{"formula": "ditantalum silicide", "sg": "I4/mcm", "xc": "DFT (PBEsol)", "density of states within about 0.2 eV of the Fermi energy [states/eV per atom]": 0.557}
{"formula": "BaO6PbSnZr", "sg": "F-43m", "xc": "DFT (PBE)", "lattice parameter a [Å]": 8.340, "mass per unit volume [g/cc]": 7.449, "mean nearest-neighbor separation [Å]": 2.253}
{"formula": "SeTe3Zn4", "sg": "P-43m", "xc": "PET-OMat-S+D3(BJ) (machine-learned potential)", "K0 [GPa]": 50}
{"formula": "yttrium oxytelluride", "sg": "I4/mmm", "xc": "DFT (PBE)", "mass per unit volume [g/cc]": 5.777, "mean nearest-neighbor separation [Å]": 2.489, "lattice parameter a [Å]": 3.937, "cell parameter along the c axis [Å]": 12.51, "mean distance d_avg of the 4 nearest atoms from the Y site [Å]": 2.248}
{"formula": "tungsten digermanide", "sg": "I4/mmm", "case": "uniaxially strained by +1.5% along [001]", "xc": "MACE-MPA-0 (machine-learned potential)", "volume per atom [Å3/atom]": 15.6}
{"formula": "Ge2Ru", "sg": "Fm-3m", "xc": "PET-OMat-S (machine-learned potential)", "remark": "without LO-TO splitting", "highest phonon wavenumber at q = 0 (without LO–TO splitting) [cm-1]": 172}
{"formula": "PtPd2", "sg": "Cmcm", "xc": "WC", "volume per atom [Å3/atom]": 14.7}
{"formula": "BaNbO6SrZr", "sg": "Pmmm", "xc": "DFT (PBEsol)", "volume per atom [Å3/atom]": 13.8}
{"formula": "Ag2CdLi", "sg": "Fm-3m", "xc": "DFT (PBEsol)", "density of states within about 0.2 eV of the Fermi energy [states/eV per atom]": 0.300, "Fermi-surface average of vF [10⁵ m/s]": 11.84, "G_Hill [GPa]": 11.90, "E_VRH [GPa]": 33.89, "c11 [GPa]": 74.98, "c12 [GPa]": 74.56}
{"formula": "diamond cubic Si", "sg": "Fd-3m", "measured": "highest zone-centre phonon = 520.2 cm⁻¹ (diamond, single crystal, 298 K, Raman scattering)", "xc": "optB88-vdW", "remark": "without LO-TO splitting", "highest phonon wavenumber at q = 0 (without LO–TO splitting) [cm-1]": 510}
{"formula": "GeO6Si2", "sg": "C222", "case": "+2.4% [100] uniaxial strain, lateral dimensions fixed", "xc": "DFT (PBEsol)", "mean nearest-neighbor separation [Å]": 1.640, "shortest Si–neighbor distance in the first coordination shell [Å]": 1.627, "largest Si–ligand distance in the first coordination shell [Å]": 1.628}
{"formula": "Cu7GeSi", "sg": "P3m1", "xc": "PET-OMat-S (machine-learned potential)", "c11 [GPa]": 211.5, "c12 [GPa]": 106.7, "c13 [GPa]": 76.23, "c33 [GPa]": 226.8, "c44 [GPa]": 22.51}
{"formula": "ZrSiC2", "sg": "P3m1", "case": "+2% biaxial strain in the (0001) plane", "xc": "DFT (PBEsol)", "calculated direct gap Eg,dir [eV]": 0.863}
{"formula": "α-lithium aluminate", "case": "uniaxially strained by +2.4% along [1-100]", "xc": "vdW-DF-C09", "ΔE vs. the undeformed cell [meV/atom]": 5.204, "uniaxial normal stress (compression negative) [GPa]": 8.274}
{"formula": "CdHgS4Zn2", "sg": "P3m1", "xc": "DFT (PBEsol)", "remark": "doubtful", "ε(0)": 11.8}
{"formula": "bismuth antimonate", "sg": "Cmmm", "case": "at 4 GPa", "measured": "BiSbO4 (C2/c) at ambient pressure: volume = 12.86 Å³/atom (293 K, diffraction)", "xc": "DFT (PBEsol)", "volume per atom [Å3/atom]": 13.9}